- W3Mo2CrN6 [C2/m], -1.2% (001) biaxial strain: r2SCAN+rVV10 magnetization M 0.03 μB per atom
- Fe2AlO4 [Imma]: r2SCAN (remark: not the ground state) magnetization M 1.29 μB per atom
- EuZnAlP2 [P21/m], +2.25% uniaxial strain along [010], other dimensions held: PBE magnetization M 1.40 μB per atom
- CoFePd3Ni3 [P-4m2]: PBEsol magnetization M 1.00 μB per atom
- CoGe [Pm-3m]: PBE magnetization M 0.37 μB per atom
- Sr3PtCrO6 [C2/c]: r2SCAN magnetization M 0.00 μB per atom
- Mn3Cu2TeO8 [R-3m]: PBE+U magnetization M 0.93 μB per atom
- MnMo3P4 [P-6m2], at 7.5 GPa: PBEsol magnetization M 0.00 μB per atom
- SrCoNO2 [P4/mmm], uniaxial strain ∥ [110]: +2.4%, transverse dimensions constant: PBEsol magnetization M 0.08 μB per atom
- NbCrCSi [R3m], at 6 GPa: LDA magnetization M 0.00 μB per atom
- CrBr2 [P4_2/mnm]: LDA (VWN) magnetization M 1.33 μB per atom
- Ca2HfVO6 [P4/mmm]: HSE06 (remark: doubtful) magnetization M 0.10 μB per atom
- Cu3Co [Pmm2]: PBE magnetization M 0.37 μB per atom
- SrMnSn2 [I4/mmm]: PBE (remark: not the ground state) magnetization M 0.83 μB per atom
- Ba2NiAs2O8 [C2/m]: PBE+U magnetization M 0.15 μB per atom
- Ce3Sn [Pm-3m]: r2SCAN magnetization M 0.96 μB per atom
- PtPd2Co3Si3 [Amm2]: revTPSS magnetization M 0.27 μB per atom
- Ti2CrCN2 [P-3m1], biaxially strained by -2.25% in the (11-20) plane, cell otherwise fixed: PBEsol magnetization M 0.35 μB per atom
- VAu4 [I4/m], biaxially strained by +2.4% in the (110) plane, cell otherwise fixed: PBE magnetization M 0.43 μB per atom [lab value: unstrained VAu4 (I4/m): saturation moment per atom = 0.2 μB (approximate, one of several experimental values)]
- stannite-type Cu2MnSnS4: LDA magnetization M 0.55 μB per atom [lab value: saturation moment per atom = 0.5875 μB (in a saturating field, 1.4 K, vibrating-sample magnetometry)]
- Fe2CoNi [P4/mmm]: WC magnetization M 1.93 μB per atom
- Sc2FeAl3 [R-3m]: optB88-vdW magnetization M 0.24 μB per atom
- NiVAs2 [Pmn21]: r2SCAN magnetization M 0.26 μB per atom
- cubic FeF3 [Pm-3m]: HSEsol magnetization M 1.25 μB per atom
- Co [Im-3m]: PBEsol magnetization M 1.73 μB per atom [lab value: saturation moment per atom = 1.41 μB (bcc)]
- LiBiCr4O8 [Imm2]: HSE06 magnetization M 0.00 μB per atom
- Co4Al3C2 [P4/mmm]: PBE magnetization M 0.11 μB per atom
- SnCrO3 [P2_1/m]: r2SCAN magnetization M 0.60 μB per atom
- CoPdNi2 [I4/mmm]: PBE magnetization M 0.86 μB per atom
- Mn2In3Pb2 [Pnma]: PBE magnetization M 0.00 μB per atom
- RhCo [P-6m2]: WC magnetization M 1.25 μB per atom
- CaCoNiP2 [I-4m2]: PBEsol magnetization M 0.13 μB per atom